Calculated properties

Pb<sub>4</sub>SnSe<sub>2</sub>Te<sub>3</sub> [R3m] | r2SCAN | volume 32 Å³/atom
Cd2ZnHgTe4 [Pm] | LDA | mean electron effective mass 0.03 m_e
Bi<sub>3</sub>SbNb<sub>4</sub>O<sub>16</sub> [P1] | r2SCAN | mean electronic relative permittivity 5.578 | long-wavelength refractive index (mean over directions) 2.362
Ge<sub>3</sub>N<sub>4</sub> [P31c], (11-20)-plane biaxial strain: +1.2% | PBEsol (remark: doubtful: the cell isn't fully relaxed) | calculated smallest direct gap 2.112 eV
SnHgCuAgS<sub>4</sub> [I-4] | PBEsol (remark: without LO-TO splitting) | highest zone-center phonon frequency 329 cm-1
Hf<sub>3</sub>BN<sub>2</sub> [Immm] | r2SCAN | volume 12 Å³/atom
CuNaKAs [Ama2] | PET-OMat-S (machine-learned potential) | bulk modulus 25 GPa
InGaAl2N4 [P-42m], +1.6% biaxial strain in the (110) plane | r2SCAN | volume 12 Å³/atom
Si3C2Ge [Imm2] | HSEsol+SOC | density of states within about 0.2 eV of the Fermi level 0.112 states/eV per atom
TlEr<sub>2</sub>La [P4/mmm] | MACE-MPA-0 (machine-learned potential) | shear modulus (Hill average) 22.64 GPa | Young's modulus (Hill average) 58.78 GPa | elastic constant C11 79.51 GPa | elastic constant C12 26.08 GPa | elastic constant C13 40.88 GPa | elastic constant C33 61.79 GPa
CaF<sub>2</sub> [Pnma] | sX-LDA | calculated smallest direct gap 9.953 eV; vs measured: CaF2 (Fm-3m): smallest direct gap = 12.1 eV (far-UV reflectance)
ZnRh<sub>2</sub>Nb [P4/mmm] | PET-MAD-S 1.6 (machine-learned potential) | bulk modulus 196 GPa